Simulation summary

## SnHfO4 [No. 88]
DFT-PBEsol results
remark: doubtful
harmonic mean of the directional hole effective masses: 2.035 m0

## CaGa5 [P-6m2]
DFT-PBEsol results
remark: doubtful
c: 12.72 Å

## rock-salt hafnium nitride [No. 225]
DFT (LDA) results
remark: without LO-TO splitting
highest optical phonon frequency at Γ: 523 cm^-1

## Co2PtNi [No. 12], +2.4% biaxial strain in the (001) plane
MACE-MPA-0 (machine-learned potential) results
strain energy: 13.16 meV atom⁻¹
average of the two in-plane principal stresses (tension taken as positive): 6.765 GPa

## silver metaphosphate [No. 160]
DFT-PBE results
remark: without LO-TO splitting
highest optical phonon frequency at Γ: 1178 cm^-1

## InGa3Al2P6 [P3m1]
revPBE+D3(BJ) results
volume per atom: 20.7 A^3/atom

## tantalum nickel sulfide [No. 63]
PET-OMAD-S+D3(BJ) (machine-learned potential) results
remark: without LO-TO splitting
highest optical phonon frequency at Γ: 413 cm^-1
observed: highest zone-centre phonon = 392.6 cm⁻¹ (orthorhombic layered, single crystal, Raman spectroscopy)

## MgZn3O4 [No. 8]
DFT-PBE results
remark: doubtful: it includes the strain energy of another functional's geometry
ΔHf: -1.70 eV per atom

## Ni2AuAg [No. 25], -2% uniaxial strain along [100]
MACE-MPA-0 (machine-learned potential) results
volume per atom: 14.6 A^3/atom

## W2Se3Te, 2D slab, +3.2% biaxial strain in its plane
DFT-PBE results
strain energy: 25.09 meV atom⁻¹
mean normal membrane stress (tension positive): 3.700 N/m

## YSc3InN5 [No. 160]
MACE-MPA-0+D3(BJ) (machine-learned potential) results
bulk modulus B0: 187 GPa

## Ru4Ge3Si [R3]
DFT-PBE results
remark: doubtful: the gap is so narrow that the bands may be crossed or inverted
theoretical minimum direct band gap: 0.247 eV

## NaBiS2 [I41/amd], -2% biaxial strain in the (001) plane
DFT-PBEsol results
(001) out-of-plane strain: 0.968 %

## Nb2NPO [P2/m], on the lattice of V2NPO
DFT-r2SCAN results
DOS within ~0.2 eV of EF: 0.425 states/eV per atom

## Mg2Cd2SeTe3 [No. 160]
DFT-PBE results
ΔHf: -0.71 eV per atom

## WGeSi [No. 12]
DFT-PBE results
theoretical band-gap energy: 0.00 eV

## Mg2Zn3O5 [No. 8]
DFT-r2SCAN results
a: 10.67 Å
b-axis length: 3.232 Å
c: 7.891 Å
density: 4.559 g/cm^3
average nearest-neighbor distance: 1.966 Å
lattice angle β of the conventional cell: 119.6 deg

## CdZnTe2 [No. 31], +1% biaxial strain in the (001) plane
bond-order (force field) results
strain energy: 1.657 meV atom⁻¹
average of the two in-plane principal stresses (tension taken as positive): 0.857 GPa

## FeCo3PtNi3 [No. 25], -2.4% uniaxial strain along [010]
EAM (force field) results
volume per atom: 11.2 A^3/atom

## Ti4Al2CN [No. 164]
DFT-r2SCAN results
theoretical band-gap energy: 0.00 eV

## WVS2Se2 [No. 156], +2.4% biaxial strain in the (0001) plane, other dimensions held
rev-vdW-DF2 results
theoretical band-gap energy: 0.00 eV

## NbMoS4, 2D slab, +0.75% uniaxial strain in its plane, at right angles to a shortest lattice vector
DFT-PBEsol results
in-plane transverse strain: -0.192 %

## LiAgNiF4 [No. 91]
PBE+U results
volume per atom: 13.2 A^3/atom

## wurtzite CdTe [P63mc]
DFT-PBE results
harmonic mean of the directional hole effective masses: 0.172 m0
observed: CdTe (zincblende, F-43m): hole mass = 0.75 m_e (300 K)

## RuCuAl4 [No. 129], +2% biaxial strain in the (001) plane
PW91 results
DOS within ~0.4 eV of EF: 0.429 states/eV per atom
strain energy: 6.659 meV atom⁻¹
average of the two in-plane principal stresses (tension taken as positive): 3.288 GPa

## SnZnO2 [No. 99]
HSE03 results
theoretical band-gap energy: 2.18 eV

## tungsten trioxide [No. 221], +2% biaxial strain in the (110) plane
CHGNet 0.3.0 (machine-learned potential) results
volume per atom: 14.8 A^3/atom
observed: unstrained WO3 (P21/c): volume = 13.24 Å³/atom (diffraction)

## Li2SnMoO6 [No. 148]
DFT (LDA) results
harmonic mean of the directional hole effective masses: 1.759 m0

## mercury titanate [No. 167]
DFT-PBE results
theoretical band-gap energy: 1.47 eV

## FeCo4Ni [No. 156], -0.5% biaxial strain in the (0001) plane
DFT-r2SCAN results
DOS within ~0.2 eV of EF: 0.639 states/eV per atom
spin polarization near the Fermi level: -60.28 %
maximum local spin moment: 2.691 μ_B

## rhenium ditelluride [No. 194]
revPBE results
DOS within ~0.2 eV of EF: 0.889 states/eV per atom

## gold diantimonide [No. 225]
SevenNet-0 (machine-learned potential) results
volume per atom: 27.1 A^3/atom
observed: volume = 24.57 Å³/atom (diffraction)